With HSE, we obtain for TaSrAsO6 (space group P312) an atomic volume of 14 Å^3/atom.

Calculations on NbW2AlC2 (space group P63/mmc) (on the lattice of ZrW2AlC2) with LAK (remark: doubtful: the average over energy may be far from the value at the Fermi level itself, and can even change the other way) yield a density of states within about 0.4 eV of the Fermi energy of 0.532 states/eV per atom.

With SCAN, we obtain for TaScN2O (space group Fmmm) (remark: doubtful: it includes the strain energy of another functional's geometry) a ΔHf of -1.9 eV atom⁻¹.

Calculations on SnSi5N8 (space group Pm) (+2.25% shear strain between [010] and [001]) with DD-RSH-CAM (remark: doubtful: differences from other cells or methods may come from unequal k-meshes, smearings or other settings) yield an onset of the high-absorption region (α ≥ 10/μm) of 6.463 eV.

With HSE06+D3, we obtain for hexagonal HgO (+0.75% biaxial strain in the (10-10) plane) a calculated min. direct gap of 2.840 eV, a strain energy Es of 0.104 meV per atom and a mean in-plane normal stress in the tension-positive convention of 0.380 GPa.

In the lab, ReF6 (cubic, Im-3m) shows a density of 4.06 g/cm³ (solid, not liquid). Calculations on ReF6 (space group R-3) with r²SCAN+D3(BJ) yield a c lattice constant of 13.48 Å, a density of 5.088 g/cc, an average distance from each atom to its closest neighbor of 1.838 Å, a shortest bond length from Re to its first coordination sphere of 1.838 Å and a largest Re–ligand distance in the first coordination shell of 1.838 Å.

With optB88-vdW, we obtain for BiAg3Rb2CsSb (space group R3m) a ΔHf of -0.4 eV atom⁻¹.

Calculations on Cu2Sr2SiGe3 (space group Amm2) with HSE (remark: doubtful: it includes the strain energy of another functional's geometry) yield a ΔHf of -0.4 eV atom⁻¹.

In the lab, unstrained S (Fddd) shows a volume of 25.32 Å³/atom (diffraction). Calculations on S (space group P3221) (+1.5% uniaxial strain along [0001]) with rev-vdW-DF2 (remark: doubtful: it relaxed to a cell whose proportions differ from the given one's by over 8%) yield an atomic volume of 24 Å^3/atom.

With HSE, we obtain for PbGe2SSe2 (space group Imm2) a calculated E_gap of 0.7 eV.

With GGA-PBEsol, we obtain for Ru2TaZrBa4O12 (space group R-3m) (+0.5% biaxial strain in the (0001) plane) an atomic volume of 14 Å^3/atom.

With PET-OMat-S (machine-learned potential), we obtain for Ni3Co3VMn (space group Amm2) a lowest q = 0 optical phonon frequency ν_opt (minus sign if imaginary) of 150.6 cm-1.

Calculations on ScFeLa2Se6 (space group Fm-3m) (on the lattice of La2FeAlSe6) with r²SCAN yield a calculated E_gap of 0.0 eV.

With r²SCAN, we obtain for Sn4AuPt3Ba2 (space group P-4m2) a ΔHf of -0.8 eV atom⁻¹.

With r²SCAN, we obtain for Zr2TiWN4 (space group C2/m) (-1.5% biaxial strain in the (100) plane) a length of lattice vector a of 10.33 Å, a length of lattice vector b of 3.088 Å, a c lattice constant of 5.476 Å, a density of 9.107 g/cc, an average distance from each atom to its closest neighbor of 2.153 Å and a shortest bond length from Zr to its first coordination sphere of 2.222 Å.

Experiment gives unstrained Ag2GeS3 (Cmc21) a smallest direct gap of 2.13 eV (powder, UV-vis diffuse reflectance). With r²SCAN, we obtain for Ag2GeS3 (space group Cc) (+3% biaxial strain in the (001) plane, other dimensions held) a calculated min. direct gap of 0.790 eV.

Experiment gives C10H4N4S4 (P21/c) at ambient pressure a volume of 13.06 Å³/atom (291 K, diffraction). With r²SCAN+rVV10, we obtain for C10H4N4S4 (space group P21/c) (at 2 GPa) an atomic volume of 11 Å^3/atom.

Calculations on Al4Co5Si (space group P4/mmm) with GGA-PBEsol (remark: without LO-TO splitting) yield a highest Γ-point phonon frequency of 413 cm-1.

Calculations on C12H14MnN4O14 (space group P-1) (at 0.5 GPa) with HSE yield a calculated E_gap of 0.8 eV.

With r²SCAN, we obtain for InSb (space group Cmcm) a largest Sb–ligand distance in the first coordination shell of 4.051 Å.

With DFT-LDA, we obtain for Sc2TiZnN (space group P4/mmm) (-4.5% uniaxial strain along [001]) a density of states within about 0.2 eV of the Fermi energy of 0.703 states/eV per atom, a strain energy Es of 31.52 meV per atom and a σ_uniaxial (tensile > 0) of -15.11 GPa.

Calculations on BiNbTi2Zr4 (space group Amm2) with HSE12s yield a density of states within about 0.2 eV of the Fermi energy of 0.727 states/eV per atom.

With HSE, we obtain for AlCd3ScO6 (space group R3m) a calculated E_gap of 2.0 eV.

When CoPb2TeO6 (Fm-3m) is measured, the volume is 12.82 Å³/atom (diffraction). With r²SCAN, we obtain for CoPb2TeO6 (space group R-3) an atomic volume of 13 Å^3/atom.